Calculated properties

Crystal; Space group; System; Theory; Mean atomic volume [Å³/atom]; experiment
GaP; P63/mmc; -; PBE; 17; GaP (F-43m): volume = 20.24 Å³/atom (diffraction)
O3-NaCoO2; -; at 10 GPa; SCAN; 9; -
Ga2NP; P3m1; -; PET-OMAD-S (machine-learned potential); 15; -
corundum V2O3; R-3c; -; PBEsol; 9; volume = 9.91 Å³/atom (diffraction)
CsCl-type CaTl; -; -; PBEsol; 28; volume = 28.47 Å³/atom (diffraction)
La4HfZr2O12; R-3; +2% uniaxial strain along [11-20]; PET-OMat-S (machine-learned potential); 14; -
3R-CuRhO2; -; +0.8% uniaxial strain along [1-100]; r2SCAN; 12; unstrained CuRhO2 (R-3m): volume = 11.71 Å³/atom (diffraction)
SrBaRu2O6; Fm-3m; -1.5% biaxial strain in the (001) plane; SevenNet-0 (machine-learned potential); 13; -
SnWO5; I4mm; -; PET-OMat-S (machine-learned potential); 19; -
glaserite K3NaS2O8; -; +2.4% biaxial strain in the (10-10) plane; optB88-vdW; 15; unstrained K3NaS2O8 (P-3m1): volume = 14.59 Å³/atom (diffraction)
GeSi2O6; C222; +2% biaxial strain in the (100) plane; rigid-ion Morse (force field); 15; -
Sc5In2N7; Immm; Immm order with 29% unlike pairs; PBEsol; 12; -
6H-SiC; P63mc; started as P63mc; PET-OMat-S (machine-learned potential); 10; volume = 10.36 Å³/atom (6-layer polytype, diffraction)
ZrTaGe2Si2; C2; -; SevenNet-0 (machine-learned potential); 16; -
wurtzite InSb; -; -1.5% uniaxial strain along [1-100]; PET-OMAD-S (machine-learned potential); 34; unstrained InSb (F-43m): volume = 33.98 Å³/atom (diffraction)
Hf6CoNi3Si6; Cm; +0.75% biaxial strain in the (001) plane; PET-OMat-S (machine-learned potential); 15; -
C15 ZrV2; Fd-3m; +1.2% biaxial strain in the (001) plane; MACE-MPA-0 (machine-learned potential); 17; unstrained ZrV2 (Fd-3m): volume = 17.09 Å³/atom (diffraction)
Y2MgSe4 spinel; -; -; PBE; 28; -
orthorhombic PtGe; -; -3.6% biaxial strain in the (001) plane; MACE-MPA-0 (machine-learned potential); 16; unstrained PtGe (Pnma): volume = 16.14 Å³/atom (diffraction)
La2Ti2O7; Cmc21; -; PET-OMat-S (machine-learned potential); 13; La2Ti2O7 (P21): volume = 12.65 Å³/atom (diffraction)
Ti2CN; Pmm2; -; r2SCAN; 10; -
Ga2AsSb; R3m; -; PBEsol; 26; -
InGaBi2; P-4m2; -; PBEsol; 35; -
FeNi2; I4/mmm; -; EAM (force field); 11; -